Simulation summary

BAsO4 (boron arsenate) in I-4, cell parameters taken from BPO4 by DFT-PBEsol → c33 119.2 GPa, c44 57.76 GPa, Poisson's ratio (Hill) 0.255, longitudinal wave velocity of the polycrystalline aggregate 5.686 km/s, polycrystalline transverse sound velocity 3.263 km/s, ΘD (elastic) 490.4 K
HfZr2TiN4 in I-4m2 by DFT-PBEsol → c33 598.9 GPa, c44 130.9 GPa, Poisson's ratio (Hill) 0.247, longitudinal wave velocity of the polycrystalline aggregate 7.598 km/s, polycrystalline transverse sound velocity 4.401 km/s, ΘD (elastic) 650.9 K
CaCN2 (calcium carbodiimide) in R-3m by DFT-PBEsol → c33 211.1 GPa, c44 6.51 GPa, Poisson's ratio (Hill) 0.382
RhAl3 in P-6m2 by DFT (LDA) → c33 243.8 GPa, c44 13.93 GPa, Poisson's ratio (Hill) 0.371, longitudinal wave velocity of the polycrystalline aggregate 5.523 km/s, polycrystalline transverse sound velocity 2.498 km/s, ΘD (elastic) 341.1 K
tetragonal silicon(IV) sulfide in I-42d, -4.5% biaxial strain parallel to (001) by DFT-PBEsol → c33 63.41 GPa, c44 39.97 GPa, strain energy Es 5.840 meV atom⁻¹, direction-averaged in-plane stress σip (positive for tension) -0.947 GPa, Poisson's ratio (Hill) 0.216, longitudinal wave velocity of the polycrystalline aggregate 4.952 km/s
layered LiRhO2 in R-3m, -2% biaxial strain parallel to (0001) by DFT-PBEsol → c33 176.7 GPa, c44 39.06 GPa, strain energy Es 7.408 meV atom⁻¹, direction-averaged in-plane stress σip (positive for tension) -6.251 GPa, Poisson's ratio (Hill) 0.336, longitudinal wave velocity of the polycrystalline aggregate 5.744 km/s
KYS2 in R-3m, -0.75% biaxial strain in the (0001) plane by DFT-PBEsol → c33 81.00 GPa, c44 29.53 GPa, direction-averaged in-plane stress σip (positive for tension) -0.811 GPa, Poisson's ratio (Hill) 0.241, longitudinal wave velocity of the polycrystalline aggregate 5.288 km/s, polycrystalline transverse sound velocity 3.087 km/s
Hf2TaC2N in P-3m1 by DFT (r2SCAN) → c33 522.0 GPa, c44 219.8 GPa, isotropically averaged Drude plasma energy 5.586 eV, ab-plane unscreened plasma frequency 6.214 eV, c-axis Drude plasma frequency 4.050 eV, (ρλ)_avg over directions 13.30 10⁻¹⁶ Ω m²
2H-elemental silicon by DFT-PBEsol → c33 211.3 GPa, c44 47.29 GPa, Poisson's ratio (Hill) 0.234, empirically estimated Vickers hardness 9.126 GPa, longitudinal wave velocity of the polycrystalline aggregate 8.640 km/s, polycrystalline transverse sound velocity 5.092 km/s; vs lab value: Si (Fd-3m): microindentation hardness 1100 kgf/mm², or 10.79 GPa (293 K, as cast), longitudinal speed of sound 9.1 km/s, transverse speed of sound 5.34 km/s; Si (cubic, Fd-3m): Poisson's ratio 0.28
hexagonal NiSe in P63/mmc by DFT (r2SCAN) → c33 174.0 GPa, c44 17.64 GPa, Poisson's ratio (Hill) 0.410, longitudinal wave velocity of the polycrystalline aggregate 4.574 km/s, polycrystalline transverse sound velocity 1.785 km/s, ΘD (elastic) 243.2 K
w-BN in P63mc by rev-vdW-DF2 → c33 1022 GPa, c44 330.3 GPa, Poisson's ratio (Hill) 0.118, empirically estimated Vickers hardness 58.01 GPa, longitudinal wave velocity of the polycrystalline aggregate 16.00 km/s, polycrystalline transverse sound velocity 10.53 km/s; vs lab value: Knoop hardness 34 GPa (wurtzite (w-BN)), longitudinal speed of sound 16000 m/s (wurtzite, orientational average, inelastic X-ray scattering), transverse speed of sound 11450 m/s, or 11.45 km/s (wurtzite, orientational average, inelastic X-ray scattering); BN (F-43m): Poisson's ratio 0.12 (single crystal, dense-aggregate value from single-crystal elastic constants)
akimotoite (magnesium metasilicate), at p = 6 GPa by DFT-PBEsol → c33 387.3 GPa, c44 116.2 GPa, Poisson's ratio (Hill) 0.253, longitudinal wave velocity of the polycrystalline aggregate 10.28 km/s, polycrystalline transverse sound velocity 5.914 km/s, ΘD (elastic) 954.8 K; vs lab value: MgSiO3 (akimotoite, R-3) at ambient pressure: Poisson's ratio 0.24; MgSiO3 (ilmenite structure, R-3) at ambient pressure: C33 382 GPa (298 K); MgSiO3 (ilmenite, R-3): longitudinal speed of sound 10.11 km/s (298 K, isotropic aggregate (VRH)), transverse speed of sound 5.9 km/s (298 K, isotropic aggregate (VRH)); MgSiO3 (ilmenite, R-3) at ambient pressure: C44 106 GPa (single crystal), Debye temperature 943 K (298 K, from elastic constants, from room-temperature elastic moduli)